When CdH2F4 (space group #70) is calculated with GGA-PBEsol, the volume is 10 Å³/atom.
We ran r²SCAN on SrSe2 (space group #15) and found that its volume is 29 Å³/atom.
When La2GeI2 (P-3m1) is measured, the volume is 37.29 Å³/atom (diffraction). We ran r2SCAN+rVV10 on La2GeI2 (space group P-3m1) and found that its volume is 38 Å³/atom.
When Ta2TiNi3Al18 (space group #5) is calculated with GGA-PBEsol, the volume is 15 Å³/atom.
We ran PET-MAD-S 1.6 (machine-learned potential) on LaPtSi2 (space group Cmcm) and found that its volume is 20 Å³/atom.
We ran r²SCAN on ordered Mg0.2Zn0.8Se (space group #82) and found that its volume is 23 Å³/atom.
We ran HSE on LaYGa2O6 (space group #155) and found that its volume is 11 Å³/atom.
When In3GaAl2N3AsP2 (space group #1) is calculated with r²SCAN, the volume is 18 Å³/atom.
We ran GGA-PBEsol on Ag4Al3 (space group #8) and found that its volume is 16 Å³/atom.
When Sr6ZnBi2 (space group P-62m) is calculated with GGA-PBEsol, the volume is 37 Å³/atom.
When FrNa2AsS4 (space group #121) is calculated with HSE, the volume is 29 Å³/atom.
When In8Al4P6Sb3As3 (space group Cm) is calculated with r²SCAN, the volume is 27 Å³/atom.
When Ba2Co3O5 (space group #71) is calculated with GGA-PBEsol, the volume is 13 Å³/atom.
When ordered Sn0.5Ge0.5SeS (space group #1) is calculated with SevenNet-l3i5+D3(BJ) (machine-learned potential), the volume is 26 Å³/atom.
When BaGdO3 (space group #167) is calculated with r²SCAN, the volume is 17 Å³/atom.
We ran r2SCAN+D3(BJ) on ordered Ti2Ta0.5Nb0.5P (space group #38) and found that its volume is 15 Å³/atom.
We ran HSE on K3AgF4 (space group P63/mmc) and found that its volume is 18 Å³/atom.
Experimentally, NaCdAs (Pnma) has a volume of 22.71 Å³/atom (diffraction). When half-Heusler NaCdAs is calculated with DFT-LDA, the volume is 22 Å³/atom.
We ran HSE06+D3 on InClBr2 (space group C2) and found that its volume is 31 Å³/atom.
When Ba2SrFeSn2O9 (space group #156) is calculated with HSE, the volume is 13 Å³/atom.
We ran HSE on NaMg2InSe4 (space group #121) and found that its volume is 28 Å³/atom.
Experiment gives MoPt2 (Immm) a volume of 15.06 Å³/atom (diffraction). We ran EAM (force field) on MoPt2 (space group C2/m) and found that its volume is 15 Å³/atom.
When ZrRhCuSi2 (space group #22) is calculated with MACE-MPA-0 (machine-learned potential), the volume is 15 Å³/atom.
We ran PET-OMat-S (machine-learned potential) on Cd4ZnS4Te (space group Imm2) and found that its volume is 27 Å³/atom.